We ran DFT (PBEsol) on AlAuNb in P-6m2, hexagonal and found that its density of states within about 0.2 eV of the Fermi level is 0.648 states/eV per atom, its mean Fermi velocity is 2.839 10⁵ m/s, its Drude plasma energy (mean over directions) is 3.186 eV, its Drude plasma energy (in the basal plane) is 3.335 eV, its Drude plasma energy (along c) is 2.865 eV and its resistivity times mean free path, ρλ (mean over directions) is 15.66 10⁻¹⁶ Ω m².
We ran DFT (PBEsol) on LaCo2Ag in P4/mmm and found that its net magnetic moment is 0.33 μB/atom.
When BaAlAu2Ga in I-4m2 is calculated with HSE12, the volume is 23.4 Å³/atom.
When In₃O₄V in Imm2, orthorhombic is calculated with hybrid DFT (HSE06), the formation energy is -1.49 eV/atom.
We ran DFT (r2SCAN) on tetragonal YC2 in I4/mmm and found that its lattice constant a is 3.676 Å, its lattice constant c is 6.184 Å, its density is 4.487 g/cm³, its mean distance to the nearest neighbour is 1.677 Å, its shortest distance from C to its first shell of neighbours is 1.293 Å and its longest distance from C to its first shell of neighbours is 1.293 Å. In the lab, it shows a = 3.664, c = 6.169 Å (diffraction) and a density of 4.528 g/cm³ (CaC2 type).
When AlBNP in Pmm2, orthorhombic (-1.2% [001] uniaxial strain) is calculated with DFT (LDA), the volume is 10.8 Å³/atom.
We ran DFT (PBEsol) on CoGe₂NiSi₂ in R-3m, rhombohedral and found that its formation energy is -0.37 eV/atom.
When MoPdV₂ in P4/mmm, tetragonal is calculated with DFT (r2SCAN), the density is 8.843 g/cm³, the mean distance to the nearest neighbour is 2.620 Å, the lattice constant a is 3.082 Å, the lattice constant c is 6.013 Å and the mean distance from the V site to its 14 nearest neighbours is 2.824 Å.